{"compound": "In2Te2S3", "space_group": "C2/m", "method": "r²SCAN+rVV10", "harmonic average of the effective mass of holes over crystal directions [mₑ]": 0.246}
{"compound": "ZrTi3O8", "space_group": "Pm", "system": "-1.2% strain applied along the [010] axis", "method": "DFT-PBEsol", "harmonic average of the effective mass of holes over crystal directions [mₑ]": 1.541, "strain energy [meV atom⁻¹]": 1.713, "uniaxial stress (+ tensile, − compressive) [GPa]": -3.635}
{"compound": "Ga2Al3P5", "space_group": "R3m", "method": "DFT-PBEsol", "harmonic average of the effective mass of holes over crystal directions [mₑ]": 0.278}
{"compound": "Fr2NiH4", "space_group": "I4/mmm", "system": "at 3 GPa", "method": "DFT-PBEsol", "remark": "doubtful", "harmonic average of the effective mass of holes over crystal directions [mₑ]": 5.283}
{"compound": "InGaS3", "space_group": "P61", "system": "-4.5% uniaxial strain along [0001]", "method": "DFT-PBEsol", "harmonic average of the effective mass of holes over crystal directions [mₑ]": 1.321, "strain energy [meV atom⁻¹]": 8.155, "uniaxial stress (+ tensile, − compressive) [GPa]": -2.415}
{"compound": "Pb4ZnSe3Te2", "space_group": "R-3m", "method": "r²SCAN+rVV10", "harmonic average of the effective mass of holes over crystal directions [mₑ]": 0.157}
{"compound": "Sn3Sc6Te11Se", "space_group": "Cm", "method": "rev-vdW-DF2", "harmonic average of the effective mass of holes over crystal directions [mₑ]": 0.502}
{"compound": "KTaO3", "space_group": "Pm-3m", "system": "-1% biaxial strain in the (110) plane", "method": "hybrid DFT (HSE06)", "remark": "doubtful", "harmonic average of the effective mass of holes over crystal directions [mₑ]": 1.410}
{"compound": "Pb2LaTaO6", "space_group": "C2/m", "method": "DFT (r2SCAN)", "harmonic average of the effective mass of holes over crystal directions [mₑ]": 0.881}
{"compound": "C8H12S4", "space_group": "P-1", "method": "optB86b-vdW", "remark": "doubtful", "harmonic average of the effective mass of holes over crystal directions [mₑ]": 2.189}
{"compound": "KAgC2N2", "space_group": "R-3m", "system": "-1% uniaxial strain along [1-100]", "method": "TASK", "harmonic average of the effective mass of holes over crystal directions [mₑ]": 3.569}
{"compound": "MgSn2ZnO4", "space_group": "Imm2", "method": "r²SCAN+D3(BJ)", "remark": "doubtful", "harmonic average of the effective mass of holes over crystal directions [mₑ]": 0.845}
{"compound": "C8H5ClN4", "space_group": "P-1", "system": "at 4.5 GPa", "method": "vdW-DF3-opt2", "remark": "doubtful: the cell isn't fully relaxed", "harmonic average of the effective mass of holes over crystal directions [mₑ]": 1.158}
{"compound": "SbF4", "space_group": "P1", "method": "r²SCAN+D3(BJ)", "harmonic average of the effective mass of holes over crystal directions [mₑ]": 1.631}
{"compound": "anti-Ruddlesden–Popper Ca4Bi2O", "system": "shear strain of +3.6% between the [001] and [100] directions", "method": "HLE16", "harmonic average of the effective mass of holes over crystal directions [mₑ]": 0.269}
{"compound": "Na3MnO4", "space_group": "I-42m", "method": "TM", "harmonic average of the effective mass of holes over crystal directions [mₑ]": 3.412, "highest spin magnetic moment among all atomic sites [μ_B]": 1.600}
{"compound": "InScBrI3", "space_group": "P1", "method": "rVV10", "remark": "doubtful: it relaxed to a cell whose proportions differ from the given one's by over 8%", "harmonic average of the effective mass of holes over crystal directions [mₑ]": 0.976}
{"compound": "MgCdS2", "space_group": "Amm2", "method": "r²SCAN-L", "remark": "doubtful", "harmonic average of the effective mass of holes over crystal directions [mₑ]": 1.108}
{"compound": "Ba2Sr4N3H3", "space_group": "C2/m", "method": "hybrid DFT (HSE06)", "remark": "doubtful", "harmonic average of the effective mass of holes over crystal directions [mₑ]": 1.660}
{"compound": "TiSiO4", "space_group": "Cmmm", "method": "MGGAC", "harmonic average of the effective mass of holes over crystal directions [mₑ]": 1.705}
{"compound": "Ca6As3P", "space_group": "Cm", "method": "mTASK", "harmonic average of the effective mass of holes over crystal directions [mₑ]": 0.602}
{"compound": "ScCsSe2", "space_group": "R-3m", "method": "PBEsol+SOC", "harmonic average of the effective mass of holes over crystal directions [mₑ]": 0.348}
{"compound": "15R-SiC", "space_group": "R3m", "system": "-1.6% uniaxial strain along [1-100]", "method": "OFR2", "harmonic average of the effective mass of holes over crystal directions [mₑ]": 0.677, "measured": "SiC (6H, P63mc): hole mass = 1 m_e (p-type, Hall measurements)"}
{"compound": "Rb2Li4UO6", "space_group": "P-3m1", "method": "DFT (r2SCAN)", "harmonic average of the effective mass of holes over crystal directions [mₑ]": 1.883}
{"compound": "C6H11AuCl2S3", "space_group": "P212121", "method": "r²SCAN+D3(BJ)-ATM", "harmonic average of the effective mass of holes over crystal directions [mₑ]": 4.903}
{"compound": "Ge4SF6", "space_group": "R3", "method": "r²SCAN+rVV10", "harmonic average of the effective mass of holes over crystal directions [mₑ]": 1.108}
{"compound": "iron disilicide", "space_group": "Cmce", "system": "biaxially strained by +1.5% in the (100) plane", "method": "TASK", "harmonic average of the effective mass of holes over crystal directions [mₑ]": 0.283, "measured": "unstrained FeSi2 (Cmce): hole mass = 0.9 m_e (multi-band fit to Udono's measured conductivity)"}
{"compound": "C22H12S2", "space_group": "P1", "method": "mTASK", "harmonic average of the effective mass of holes over crystal directions [mₑ]": 2.352}
{"compound": "dialuminum triselenide", "space_group": "Pna21", "system": "at 3 GPa", "method": "DFT-PBEsol", "harmonic average of the effective mass of holes over crystal directions [mₑ]": 0.314}
{"compound": "K3BAs2", "space_group": "C2/c", "method": "DFT (r2SCAN)", "harmonic average of the effective mass of holes over crystal directions [mₑ]": 0.995}
{"compound": "ScTiTaO6", "space_group": "P-31c", "method": "DFT (r2SCAN)", "harmonic average of the effective mass of holes over crystal directions [mₑ]": 1.195, "isotropic shear modulus μ (Hill approximation) [GPa]": 96.66, "isotropic Young's modulus in the Voigt–Reuss–Hill (VRH) scheme [GPa]": 247.6, "elastic constant C11 [GPa]": 373.9, "elastic constant C12 [GPa]": 164.7}
{"compound": "β-CuCNS", "space_group": "P63mc", "method": "WC", "harmonic average of the effective mass of holes over crystal directions [mₑ]": 0.693}